Computed values

[PBE+D3(BJ)] Pb2CGe (P-4m2): formation enthalpy = 1.1 eV per atom
[PET-OMat-S (machine-learned potential)] K2TaNbO6 (R3m), (0001)-plane biaxial strain: +1.5%: average volume per atom = 14 Å3/atom
[PBE] MgSc2PbO6 (P-6m2): average volume per atom = 13 Å3/atom
[MACE-MPA-0 (machine-learned potential)] InBSb2 (R3m): formation enthalpy = 0.4 eV per atom
[SevenNet-0 (machine-learned potential)] delafossite AgAlO2 (R-3m): formation enthalpy = -2.0 eV per atom
[r²SCAN] CrAu4 (I4/m): near-Fermi-level density of states (DOS, window half-width ≈ 0.2 eV) = 0.386 states/eV per atom, DOS spin polarization near EF = 20.51 %, maximum local spin moment = 3.898 μ_B [experiment: ordered moment = 3.2 μB (Au4X structure, for Cr, literature magnetic measurement)]
[PBEsol] B27 titanium monosilicide, uniaxially strained by -1% along [010]: maximum distance from Si to its first-shell neighbors = 2.751 Å, ⟨ε⊥⟩ = 0.302 %
[HSE06] InSc2AlO6 (R3), (0001)-plane biaxial strain: +1%: calculated smallest valence-to-conduction band gap at the same k-point = 5.316 eV
[revPBE] CaLiAs (P-62m): calculated bandgap = 1.3 eV
[r2SCAN+rVV10] Mg7Hf (Fm-3m): near-Fermi-level density of states (DOS, window half-width ≈ 0.2 eV) = 0.821 states/eV per atom
[PET-OMAD-S+D3(BJ) (machine-learned potential)] indium nitride (F-43m): bulk modulus K = 138 GPa [experiment: InN (P63mc): bulk modulus = 125.5 GPa (powder, x-ray diffraction in a diamond-anvil cell)]
[PBEsol] TaTiC2 (P4/mmm), at p = 10 GPa: calculated bandgap = 0.0 eV
[PBEsol] B2 CoAl (Pm-3m) (remark: without LO-TO splitting): highest Γ-point phonon frequency = 341 cm-1
[SevenNet-l3i5 (machine-learned potential)] HfSn2SiO8 (P2/m): formation enthalpy = -2.3 eV per atom
[PBEsol] Bi-IV (Cmce): maximum distance from Bi to its first-shell neighbors = 3.662 Å
[LDA] GeSi5 (P31m), same cell size and shape as SnSi5: calculated smallest valence-to-conduction band gap at the same k-point = 0.434 eV
[PBE] Sn2GeSiO8 (Cmm2), (001)-plane biaxial strain: +1%: electron effective mass m* = 0.21 m_e
[LDA] InAl2Sb3 (P3m1): calculated bandgap = 0.5 eV
[r²SCAN] magnesium oxide (Fm-3m): melting temperature = 3165 K, Poisson's ratio νH in the Hill approximation = 0.184, longitudinal sound speed in the polycrystalline material = 9.944 km/s, speed of sound (shear waves, polycrystal) = 6.186 km/s, θD from the mean sound velocity = 967.8 K [experiment: melting point = 3098 K (handbook value), Poisson's ratio = 0.183 (rock salt, 300 K, Hill average from single-crystal constants, ultrasonic pulse), longitudinal speed of sound = 9.707 km/s (rock salt, 300 K, Hill average of single-crystal elastic constants, ultrasonic pulse), transverse speed of sound = 6.05 km/s (Voigt-Reuss-Hill average of measured elastic constants), Debye temperature = 946 K (calorimetric, low-temperature limit)]
[MS2] gamma-silicon nitride: formation enthalpy = -1.1 eV per atom [experiment: formation enthalpy = -1.149 eV/atom (powder, oxide melt drop solution calorimetry)]
[r²SCAN] gallium fluoride (R-3c): arithmetic mean of the Voigt and Reuss shear moduli = 52.29 GPa, VRH-averaged elastic modulus E = 115.9 GPa, second-order elastic constant C11 = 101.8 GPa, second-order elastic constant C12 = -16.20 GPa, second-order elastic constant C13 = 44.55 GPa
[PBE] ordered Sc0.5Ga0.5N (R-3m), (0001)-plane biaxial strain: +0.5%: static εr = 56
[r²SCAN] hexagonal tantalum disilicide: average volume per atom = 14 Å3/atom [experiment: volume = 14.47 Å³/atom (diffraction)]
[PBEsol] YSc2AlN4 (Pm): calculated bandgap = 1.5 eV
[PET-OMat-S (machine-learned potential)] Mn2FePtNi4 (Pmm2): average volume per atom = 12 Å3/atom
[PBE] Te (Pm-3m): near-Fermi-level density of states (DOS, window half-width ≈ 0.2 eV) = 0.568 states/eV per atom, average Fermi velocity = 15.52 10⁵ m/s
[MEAM (force field)] aluminum nitride (Fm-3m), (001)-plane biaxial strain: -2% (remark: without LO-TO splitting): highest Γ-point phonon frequency = 561 cm-1 [experiment: AlN (F-43m): highest zone-centre phonon = 646 cm⁻¹ (film, infrared spectroscopic ellipsometry)]
[r²SCAN] V2MoSe6 (P42/mnm): magnetic moment = 0.3 μB per atom
[WC] gamma′-Cu3Al: near-Fermi-level density of states (DOS, window half-width ≈ 0.2 eV) = 0.324 states/eV per atom
[PBE] hexagonal DyH3O3: density ρ = 5.650 g cm⁻³, average nearest-neighbor distance ⟨dNN⟩ = 1.182 Å, length of lattice vector a = 6.385 Å, lattice parameter c = 3.555 Å, mean bond length between the Dy site and its 15 nearest neighbours = 2.583 Å [experiment: density = 5780 kg/m³ (hexagonal), a = 6.26, c = 3.56 Å (hexagonal)]
[PET-OMat-S (machine-learned potential)] A15 Nb3Pt, at p = 2 GPa (remark: without LO-TO splitting): highest Γ-point phonon frequency = 298 cm-1
[MACE-MPA-0+D3(BJ) (machine-learned potential)] cubic pyrochlore calcium pyroniobate, (110)-plane biaxial strain: +1%: E(ε) − E(0) = 2.383 meV atom⁻¹, mean biaxial stress (tension positive) = 2.845 GPa